Calculated properties

Crystal & Symmetry & Case & Functional & Remark & Result & measured \\
\hline
Ba1 F6 Mg2 & P4/mmm, no. 123 & - & HSE06 & - & computed direct gap E_g^dir 9.53 eV & - \\
PbMnO3 & P2/c & - & r2SCAN+rVV10 & - & crystallographic density D_x 7.34 g/cm^3; ΔE vs. competing phases 140 meV per atom; E_coh per atom 4.69 eV atom⁻¹; DOS at the Fermi level 0.33 per eV per atom & - \\
AlV(BO3)2 & R-3 & - & r2SCAN+U & - & average volume per atom 8.4 Å³ per atom & - \\
Al1 F6 Li2 Na1 & Pna2₁, no. 33 & - & r²SCAN & - & ΔE_f -3.43 eV atom⁻¹ & - \\
Al3 Ce3 Cu1 Zn2 & P6̄2m, no. 189 & - & PBE & - & magnetic moment per atom 0.00 μB/atom & - \\
NbRe2Sb & Fm-3m & - & r2SCAN+rVV10 & - & average volume per atom 16.4 Å³ per atom & - \\
Eu1 Rh2 Sn1 & Cmcm, no. 63 & - & PBE & - & largest site-resolved magnetic moment 6.57 μ_B; magnetisation μ_0M 0.95 T; magnitude of the spin polarization at the Fermi level 51 %; FM stabilisation energy against the most favourable competing order 0.0 meV per magnetic atom & - \\
Au4 Cl1 K5 & R3̄m, no. 166 & - & r²SCAN & - & ΔE_f -0.66 eV atom⁻¹ & - \\
Co3 O6 Sr1 & C2, no. 5 & - & r2SCAN+U & - & crystallographic density D_x 5.03 g/cm^3; ΔE vs. competing phases -23 meV per atom & - \\
Cu1 F6 Fe1 Li1 & Pc, no. 7 & - & r²SCAN & - & ΔE_f -2.48 eV atom⁻¹ & - \\
KGaO₂ (potassium metagallate) & P2₁2₁2₁, no. 19 & - & PBEsol, at 300 K with vibrations & - & vibrationally corrected PBEsol equilibrium volume at 300 K 15.23 Å³ per atom & KGaO2 (Pbca): volume = 15.07 Å³/atom (diffraction) \\
CsTlSn2Se6 & P1 & - & HSEsol & - & computed bandgap 1.75 eV & - \\
Sr1 Zn2 & P6/mmm, no. 191 & - & r²SCAN & - & crystallographic density D_x 4.84 g/cm^3; ΔE vs. competing phases -15 meV per atom; E_coh per atom 1.83 eV atom⁻¹; DOS at the Fermi level 0.70 per eV per atom & - \\
ErAu3 & Pm-3m & - & PBE & - & ΔE_f -0.57 eV atom⁻¹ & - \\
Mg7 S11 Zr2 & Immm, no. 71 & - & PBEsol & - & average volume per atom 19.4 Å³ per atom & - \\
B2 Bi1 Lu1 O6 & P1̄, no. 2 & - & r²SCAN & - & average volume per atom 11.8 Å³ per atom & - \\
LuTaO₄ (lutetium tantalate) & P2₁, no. 4 & - & PBE & - & magnetic moment per atom 0.00 μB/atom & - \\
Er₂Si₂O₇ (erbium disilicate) & C2/m, no. 12 & - & r²SCAN & - & crystallographic density D_x 5.97 g/cm^3; ΔE vs. competing phases -25 meV per atom & density = 5.78 g/cm³ (type C (monoclinic), powder, 293 K, pycnometer) \\
Mn1 Ni1 O2 & Fd3̄m, no. 227 & - & r2SCAN+U & - & largest site-resolved magnetic moment 4.20 μ_B; magnetisation μ_0M 0.00 T; FM stabilisation energy against the most favourable competing order -94 meV per magnetic atom & - \\
TiS₃ (titanium trisulfide) & P2₁/m, no. 11 & - & r²SCAN & - & high-frequency dielectric constant ε_∞ (r2SCAN) 9.71 & - \\
Ni1 O6 Pt3 & Cmmm, no. 65 & - & r2SCAN+U & - & computed direct gap E_g^dir 0.52 eV & - \\
B2 Co4 Ru1 Ta2 Ti1 & P4/mbm, no. 127 & - & r²SCAN & - & crystallographic density D_x 10.93 g/cm^3; E_coh per atom 6.24 eV atom⁻¹; DOS at the Fermi level 0.422 per eV per atom & - \\
Bi9 Mg14 Pm1 Sn1 & P1̄, no. 2 & compare: mixture & RPBE & 4f levels left out & V_0 (RPBE) 32.87 Å³ per atom; energy of formation E_f at the RPBE level -0.234 eV atom⁻¹ & - \\
Bi2ZnTe4 & R3m & - & r2SCAN+rVV10 & - & computed direct gap E_g^dir 0.66 eV & - \\
Mn2Se3 & P-3m1 & - & r²SCAN & - & computed bandgap 0.00 eV & - \\
Ba3FeN3 & P63/m & - & r2SCAN+rVV10 & - & crystallographic density D_x 5.50 g/cm^3; ΔE vs. competing phases -59 meV per atom; E_coh per atom 4.51 eV atom⁻¹ & - \\
Hg3Te2I2 & I213 & - & r2SCAN+D3 & - & magnetic moment per atom 0.00 μB/atom & - \\
Ba2ZnP2 & Ibam & - & PBE & - & average volume per atom 28.8 Å³ per atom & - \\
Ag1 Au1 In2 Te4 & P4̄2m, no. 111 & - & r2SCAN+rVV10 & - & bulk elastic modulus 28 GPa & - \\
NaPdCrF6 & P42nm & - & r2SCAN+U & - & magnetic moment per atom 0.11 μB/atom & - \\
Ruddlesden–Popper NaSmTiO₄ & P4/nmm, no. 129 & - & r²SCAN & 4f moments left out & magnetic moment per atom 0.00 μB/atom & - \\
CsMoSe2 & Immm & - & r²SCAN & - & crystallographic density D_x 4.74 g/cm^3; ΔE vs. competing phases 156 meV per atom; E_coh per atom 3.68 eV atom⁻¹; DOS at the Fermi level 0.38 per eV per atom & - \\